DFT results

r²SCAN predicts that NbTa2C3 (I4/mmm) has a C33 of 731.8 GPa, a C44 of 191.3 GPa, an isotropically averaged Drude plasma energy of 7.087 eV, a bare in-plane plasma frequency ωp,ab of 8.120 eV, an intraband plasma energy for polarisation parallel to the c axis of 4.340 eV and a ⟨ρλ⟩ (orientational average) of 8.895 10⁻¹⁶ Ω m². r²SCAN gives ZrSi2 (zirconium disilicide) (Fddd) an atomic volume of 17 A^3/atom. In experiments on ZrSi2 (Cmcm), the volume is 16.79 Å³/atom (diffraction). rev-vdW-DF2 gives Rb (Im-3m) a DOS within ~0.2 eV of EF of 0.897 states/eV per atom and a Fermi-surface average of vF of 7.226 10⁵ m/s. LDA predicts that NiAs-type cobalt arsenide has an atomic volume of 13 A^3/atom. In experiments on CoAs (Cmcm), the volume is 13.43 Å³/atom (diffraction).